formula  symmetry  case  observed  functional  calculated band gap [eV]
Cd2SiGeN4  P2221, orthorhombic  SL with (m, n) = (2, 2)  -  TM  1.3
CrN  Pnma, orthorhombic  -  -  r2SCAN  0.0
Fe7Zr2  C2/m, monoclinic  -  -  PBEsol  0.0
rock-salt ZrC  -  -  -  HSE03  0.0
SnHgSr2  P4/mmm, tetragonal  -  -  TPSS  0.0
SnTiSe2S2  Cm, monoclinic  SL with (m, n) = (1, 1)  -  LDA  0.0
InHf2N  R-3m, rhombohedral  -  -  MS0  0.0
GaYGe  P2/m, monoclinic  SL with (m, n) = (1, 1)  -  r2SCAN  0.0
Cd3MgSe2S2  R3m  2 + 2 superlattice  -  GW (G0W0@r2SCAN)  2.1
white tin (Sn)  -  -  band gap = 0 eV (a metal, no gap)  HSE06  0.0
Cu2CaO3  Pmmn, orthorhombic  -  -  LAK  0.0
alpha-cristobalite GeO2  P41212  -  GeO2 (rutile, P42/mnm): band gap = 4.68 eV  DD-r2SCANH  7.4
Pt2Nb3Ta3  R32, rhombohedral  SL with (m, n) = (1, 1)  -  PBEsol+DMFT  0.0
Zr8TeSe2S  P2/m  2 + 2 superlattice  -  LDA  0.0
HgZnCd2S4  Pc, monoclinic  SL with (m, n) = (2, 2)  -  r2SCAN  1.1
monoclinic Cu2SiS3  Cc  -  band gap = 2.56 eV (powder)  HSE06  2.4
Sr2MgZnP2F2  P21/m  2 + 2 superlattice  -  DD-r2SCANH  2.7
PtGaNb3Ta3  R-3, rhombohedral  SL with (m, n) = (2, 2)  -  r2SCAN  0.0
A15 GaV3  -  -  band gap = 0 eV (β, Cr3Si type, a metal, no gap)  PBEsol+DMFT  0.0
SnS  P21/m, monoclinic  -  SnS (Pnma): band gap = 1.06 eV (single crystal, XPS and inverse photoemission)  evGW0@r2SCAN  0.7
Cd6YLa  P4/mmm, tetragonal  SL with (m, n) = (3, 3)  -  r2SCAN  0.0
monoclinic BiBaO3  C2/m, monoclinic  -  -  HSE06  0.9
CdAg2AuSc4  R-3m, rhombohedral  -  -  HSE06  0.0
L10 IrTi  -  -  IrTi (phase not stated): band gap = 0 eV (a metal, no gap)  r2SCAN  0.0